| crystal | symmetry | case | functional | remark | result | experiment |
|---|---|---|---|---|---|---|
| Hf₄Zr₃Al | P6̄m2 | - | DFT (PBEsol) | - | electronic DOS in a window of about ±0.4 eV centered on the Fermi energy 0.906 states/eV per atom; energy relative to the composition-weighted average of HfZr and HfAl in their P6̄m2 forms -33.77 meV per atom | - |
| alpha-GeTe | R3m | (11-20) surface, 12.5 Å film | DFT (PBEsol) | - | mean distance to the closest neighbouring atom 2.789 Å; distance between the top and bottom atomic planes of the slab 10.61 Å; shortest interatomic distance d_min 2.780 Å | - |
| Mg₃Zn₄S₆Se | P1 | V_Zn (q = 0) center (site 1 of 4), 28-atom supercell | hybrid DFT (HSE06) | - | calculated largest Eg near the Fermi energy 2.920 eV; calculated highest occupied to lowest unoccupied eigenvalue gap 0.000 eV; largest on-site spin moment 0.330 μ_B | - |
| Na₂NiF₆ | Fm3̄m | - | DFT (PBE) | - | E_f -2.10 eV per atom | - |
| (010) RbYCdAs₂ surface | Cmc2₁ | 15.0 Å thick layer | PBE0@PBE | - | calculated band-gap energy 1.62 eV | - |
| (100) Hf₂Mo₂CN surface | Cmmm | 3.5 Å thick layer | DFT (PBE) | - | electronic DOS in a window of about ±0.2 eV centered on the Fermi energy 0.836 states/eV per atom | - |
| Fe₃Si (triiron silicide) | Fm3̄m | (110) face, 7.9 Å thick layer | DFT (PBE) | - | surface energy γ 2.21 J/m2 | - |
| IrTe2 | P-3m1 | (10-10) surface, 13.6 Å film | DFT (PBE) | - | work function φ 4.69 eV | IrTe2 (P-3m1): work function 5.3 eV (single crystal, (001) face, 298 K, photoemission secondary-electron edge) |
| Zn2SiO4 | Pbam | (010) surface, 9.4 Å film | DFT (r2SCAN) | - | VBM depth below vacuum 5.79 eV | - |
| In₄P₃Sb | I4̄2m | Hᵢ (q = 0) center, 32-site supercell, all Δμ = 0 relative to the elemental phases | DFT (PBE) | doubtful: it includes the strain energy of another functional's geometry | defect formation energy 1.54 eV | - |
| AlGaSe₂ | - | two-dimensional structure | PBE+D3 | doubtful | VBM depth below vacuum 5.68 eV | - |
| SrTiO₃ (STO) | P6₃/mmc | V_Ti (q = 0) center (site 1 of 2), 30-site supercell, all Δμ = 0 relative to the elemental phases | DFT (PBEsol) | - | defect formation energy 14.34 eV | - |
| TiTaNbC3 | P3m1 | - | DFT (PBEsol) | - | electronic DOS in a window of about ±0.4 eV centered on the Fermi energy 0.316 states/eV per atom; GH 218.6 GPa; Hill-averaged Young's modulus 530.5 GPa; elastic stiffness c11 594.5 GPa; elastic stiffness c12 151.1 GPa; elastic stiffness c13 184.5 GPa | - |
| (112̄0) Al₅P₄As surface | R3m | 7.8 Å thick layer | DFT (PBE) | - | calculated Eg^dir 1.492 eV | - |
| (112̄0) In₂Ga₂AlP₅ surface | R3m | 6.0 Å thick layer | DFT (r2SCAN) | - | VBM depth below vacuum 5.64 eV | - |
| C15 ZrV2 | Fd-3m | neutral Zr vacancy, 24-atom cell | DFT (PBEsol) | - | electronic DOS in a window of about ±0.4 eV centered on the Fermi energy 1.504 states/eV per atom | - |
| ScTaMo₄ | F4̄3m | V_Ta (q = 0) center, 24-site supercell, all Δμ = 0 relative to the elemental phases | MACE-MPA-0 (machine-learned potential) | - | defect formation energy 4.16 eV | - |
| Pb₄SnTe₅ | C2/m | Sn_Te (q = 0) center (next to 5 Pb and 1 Sn), 30-site supercell, all Δμ = 0 relative to the elemental phases | DFT-LDA | doubtful: it includes the strain energy of another functional's geometry | defect formation energy 1.56 eV | - |
| Co₂NiPt₂CuAl₆ | Pmm2 | - | DFT (r2SCAN) | doubtful: it includes the strain energy of another functional's geometry | energy relative to the composition-weighted average of Co₂Ni₃CuAl₆ and Co₂Pt₃CuAl₆ in their Pmm2 forms -22.68 meV per atom | - |
| Cd₅SSe₄ | Imm2 | S_Se (q = 0) center (site 2 of 2), 30-site supercell, all Δμ = 0 relative to the elemental phases | r2SCAN+D3(BJ)-ATM | doubtful: it includes the strain energy of another functional's geometry | defect formation energy -0.16 eV | - |
| SnGeSe₄ | P2/m | two-dimensional structure, 1L nanosheet | DFT-LDA | - | calculated Eg^dir 0.413 eV | - |
| (112̄0) TaNbP₂ surface | P6̄m2 | 6.6 Å thick layer | DFT (PBE) | - | surface energy γ 2.40 J/m2 | - |
| ZrTiPt₂Si₄ | Pm | Au_Pt center (site 1 of 2), x_Au = 12.5% | DFT (r2SCAN) | - | cell length a 4.788 Å; lattice constant b 3.622 Å; length of lattice vector c 7.337 Å; average nearest-neighbor distance at the 6-coordinate dopant site 2.738 Å; ΔV_atom/V_atom 1.025 % | - |
| (001) CaBi₂ surface | Cmcm | 9.1 Å thick layer | PBEsol+D3(BJ) | - | work function φ 3.65 eV | - |
| InSc₂N₃ | - | (101̄0) slab, t_film ≈ 11 Å, surface ∥ parent {211}_cubic | PBE+rVV10L | - | VBM depth below vacuum 3.81 eV | - |
| In₂Ga₃As₅ | C2 | - | MACE-MPA-0 (machine-learned potential) | - | E_f -0.29 eV per atom | - |
| PdPb2 | I4/mcm | Ag substituting for Pd, 1 in 8 | DFT (PBE) | - | substitution energy E_sub 0.58 eV | - |
| ThOSe (thorium oxyselenide) | P4/nmm | - | DFT (PBEsol) | - | E_f -2.98 eV per atom | - |
| (112̄0) Ge₇C surface | P3m1 | 3.8 Å thick layer | DFT (r2SCAN) | doubtful: it includes the strain energy of another functional's geometry | surface energy γ 0.58 J/m2 | - |
| Ir2Ni | - | (0001) film, about 13 Å thick ({111} on the underlying cubic axes) | DFT (PBE) | - | cell length a 2.700 Å; mean distance to the closest neighbouring atom 2.577 Å; thickness d from the bottommost to the topmost atom 10.48 Å | - |
| Ti₂Cl₃Br₃ | - | two-dimensional structure | DFT (PBE) | doubtful | VBM depth below vacuum 5.18 eV | - |
| 3R-WS2 | R3m | - | HSE06@PBE | - | calculated Eg^dir 2.452 eV | smallest direct gap 2.06 eV (3R, 77 K, A exciton transition energy, exciton binding not added) |